PBEsol run on In3GaNSb3 (R3m) finished: volume per atom = 28 Å^3/atom
PBEsol run on SnCN2 (P63/mmc) finished: volume per atom = 16 Å^3/atom
PBEsol run on Ba2Sr2AsSbI2 (P2/m) finished: volume per atom = 40 Å^3/atom
LDA run on Pb3GeS4 (Amm2) finished: volume per atom = 23 Å^3/atom
HSEsol run on MgHg3S3Te (Pmn2_1) finished: volume per atom = 26 Å^3/atom
r2SCAN run on CsRbPdH4 (Pmmm) finished: volume per atom = 23 Å^3/atom
PBEsol run on K3RbSn2As4 (Cm) finished: volume per atom = 34 Å^3/atom
PET-OMat-S (machine-learned potential) run on Ru6AlSi (P4/mmm) finished: volume per atom = 14 Å^3/atom
HSEsol run on AuCu3 (P6_3/mmc) finished: volume per atom = 13 Å^3/atom [lab value: AuCu3 (Pm-3m): volume 13.08 Å³/atom (diffraction)]
PBEsol run on Sc2AlN3 (I4/mmm), pressurized to 1.5 GPa finished: volume per atom = 10 Å^3/atom
mBEEF run on Ag6SbAsO8 (P23) finished: volume per atom = 16 Å^3/atom
PBEsol run on LaPdGeP (P4/nmm) finished: volume per atom = 21 Å^3/atom
HSE06 run on CoPd3Si8 (Cmmm) finished: volume per atom = 15 Å^3/atom
r2SCAN run on Pt7Te (Fm-3m) finished: volume per atom = 16 Å^3/atom
PBEsol run on LiYPdSi (F-43m) finished: volume per atom = 16 Å^3/atom
r2SCAN run on Co2In2Ge (P-3m1) finished: volume per atom = 16 Å^3/atom
PET-OMat-S (machine-learned potential) run on Ta2Se3 (P2_1/m), (010) biaxial strain, ε = -1% finished: volume per atom = 20 Å^3/atom
MACE-MPA-0 (machine-learned potential) run on PtRhCu2 (Fm-3m) finished: volume per atom = 13 Å^3/atom
rVV10 run on MoWNb2S4Se4 (Pmm2) finished: volume per atom = 21 Å^3/atom
r2SCAN+D3(BJ) run on Sb2Se2Te (R3m), +2.4% [1-100] uniaxial strain finished: volume per atom = 29 Å^3/atom [lab value: unstrained Sb2Se2Te (R3m): volume 28.79 Å³/atom (diffraction)]
HSE06 run on Hf2ZrCN2 (Fmmm) finished: volume per atom = 12 Å^3/atom
Stillinger-Weber (force field) run on CdHg3Te3Se (Cm) finished: volume per atom = 32 Å^3/atom
LDA run on BaSb2Te4 (R-3m) finished: volume per atom = 34 Å^3/atom
PET-OMAD-S (machine-learned potential) run on InAl4Sb5 (I-4m2) finished: volume per atom = 30 Å^3/atom
PBEsol run on In2AlNSb2 (I-4m2) finished: volume per atom = 25 Å^3/atom
BEEF-vdW run on PtS (P42/mmc), -0.5% uniaxial strain along [100] finished: volume per atom = 19 Å^3/atom [lab value: unstrained PtS (P42/mmc): volume 18.36 Å³/atom (diffraction)]
HISS run on In2Al2As3Sb (R3m) finished: volume per atom = 27 Å^3/atom
PET-MAD-S 1.6 (machine-learned potential) run on Li2AuAs (Cmcm) finished: volume per atom = 18 Å^3/atom
BLYP run on ZrPt2Zn (P4/mmm) finished: volume per atom = 18 Å^3/atom
r2SCAN run on PbHgS2 (Pmc2_1) finished: volume per atom = 30 Å^3/atom
r2SCAN run on K4BeAs2 (R-3m) finished: volume per atom = 34 Å^3/atom [lab value: volume 34.33 Å³/atom (diffraction)]
PBEsol run on La2SrIn (P4/mmm) finished: volume per atom = 35 Å^3/atom